First-principles data

Cd2HgSe2S in P3m1 / PBEsol / volume per atom 27.2 Å3/atom
lanthanum lutetium oxide in No. 11 / PBE / volume per atom 14.8 Å3/atom
Mg6SiGe2 in Immm / PBEsol / volume per atom 21.3 Å3/atom
Cd3SeTe2 in No. 44 / PBEsol / volume per atom 32.2 Å3/atom
CaF2-type platinum dialuminide / r2SCAN / volume per atom 17.1 Å3/atom [measured: volume = 17.20 Å³/atom (diffraction)]
PAsO4 in No. 62 / LDA (remark: doubtful: it relaxed to a cell whose proportions differ from the given one's by over 8%) / volume per atom 11.5 Å3/atom [measured: volume = 12.71 Å³/atom (diffraction)]
ScYF6 in No. 5 / PBEsol / volume per atom 18.4 Å3/atom
In2NP in No. 26 / PET-OMat-S (machine-learned potential) / volume per atom 20.8 Å3/atom